DFT results

According to HSE06, the (001) Mg2BN2Br surface in C2/c, monoclinic (12.2 Å slab) has a calculated VBM–CBM gap of 4.22 eV.

At the r2SCAN+D3(BJ) level, a neutral Al vacancy (site 4 of 4) in Sc2GaAl5N8 in Cm, monoclinic (pure-element reservoirs, 64-atom supercell) shows an E_form of 9.25 eV.

According to PBEsol, the (110) Mn5Fe2Ni3 surface in P4/mmm, tetragonal (6.0 Å slab) (remark: doubtful) has a mean nearest-neighbor separation of 2.382 Å, a distance between the top and bottom atomic planes of the slab of 4.277 Å and a shortest interatomic distance of 2.270 Å.

At the MACE-MPA-0 (machine-learned potential) level, TaMoN in R3m, rhombohedral shows a volume per atom of 12.7 A^3/atom. As measured, TaMoN (P4/nmm) has a volume of 12.34 Å³/atom (diffraction).

At the HSE06 level, the (001) YNi2Zn surface in Pmma, orthorhombic (6.5 Å slab) shows a density of states within about 0.2 eV of the Fermi energy of 0.377 states/eV per atom.

At the MACE-MPA-0 (machine-learned potential) level, Ge-site P (site 2 of 6) in Ge6Si5C in Pm, monoclinic (on 1 of 12 sublattice sites) shows a substitutional energy of -0.43 eV.

According to r2SCAN, In2Al3P3S3 in Pmm2, orthorhombic (remark: doubtful) has an average electron effective mass of 0.35 mₑ.

According to r2SCAN, a neutral Hf vacancy in Hf2Pt9Bi in P4/mmm, tetragonal (24-atom supercell) has a density of states within about 0.4 eV of the Fermi energy of 0.516 states/eV per atom.

According to mBEEF, Na3LaCl6 in R-3, rhombohedral (remark: doubtful: it includes the strain energy of another functional's geometry) has a formation energy from the elements of -2.33 eV per atom.

According to r2SCAN, the (11-20) LaNiSb surface in P63/mmc, hexagonal (6.5 Å slab) has a mean nearest-neighbor separation of 2.685 Å, a distance between the top and bottom atomic planes of the slab of 4.690 Å and a shortest interatomic distance of 2.437 Å.

According to TM, MgHg2Te3 in Cc, monoclinic has a calculated widest band gap in the vicinity of the Fermi level of 0.502 eV and a calculated HOMO-LUMO gap of 0.502 eV.

At the r2SCAN level, Ni5Ga2Si in I4/mmm, tetragonal shows a cell parameter a of 3.641 Å, a c of 13.51 Å, a mass density of 8.550 g/cm^3, a mean nearest-neighbor separation of 2.452 Å and a shortest interatomic distance of 2.448 Å.

At the PBEsol+DMFT level, a neutral Hf vacancy in HfRhPdSn in F-43m, cubic (32-atom supercell) shows a largest local d moment surviving at long times in the paramagnet of 0.083 μB and a largest instantaneous d-shell moment m_inst of 1.182 μB.

At the r2SCAN0 level, Cd5HgS3Te3 in Cm shows a calculated VBM–CBM gap of 1.96 eV.

At the LDA level, AuCd-type NbPt shows a density of states within about 0.4 eV of the Fermi energy of 0.832 states/eV per atom.

At the MACE-MPA-0 (machine-learned potential) level, ZrFe4Si2 in P42/mnm shows a C44 of 116.3 GPa, a νH of 0.280, a polycrystalline P-wave velocity of 6.348 km s⁻¹, a shear sound speed (polycrystalline) of 3.509 km s⁻¹ and a θD from elastic constants of 498.4 K.

At the LDA level, Nb2RhAl3 in P63/mmc, hexagonal shows a volume per atom of 15.0 A^3/atom.

At the PBEsol level, Bi4S2SeTe3 in Imm2 shows a volume per atom of 29.6 A^3/atom.

At the GAM level, Ge-site Mg (site 2 of 3) in IrGe4 in P3121, trigonal (on 1 of 24 sublattice sites) (remark: doubtful: it includes the strain energy of another functional's geometry) shows a substitutional energy of 0.85 eV.

At the PBEsol level, Zn substituting for Al in TaIrCoAl in R3m (1 in 8) (remark: doubtful: the moment doesn't fit the electron count, so bands are partly filled on this k-mesh) shows a net spin magnetisation per cell of 0.700 μB and a largest local spin magnetic moment μ_spin of 1.280 μB.

At the PBEsol level, orthorhombic perovskite SmRhO3 shows a net magnetization of 1.00 μ_B/atom.

According to r2SCAN, the (110) MgYPd2 surface in P4/mmm, tetragonal (4.8 Å slab) has an electron work function of 3.37 eV.

According to HSE06, a neutral Ga vacancy (site 1 of 3) in La2IrAu3Ga4 in P-4m2, tetragonal (30-atom supercell) has a density of states within about 0.4 eV of the Fermi energy of 0.460 states/eV per atom.

At the HSE06 level, YbRhIn5 in P4/mmm, tetragonal (remark: doubtful) shows a density of states within about 0.4 eV of the Fermi energy of 0.327 states/eV per atom.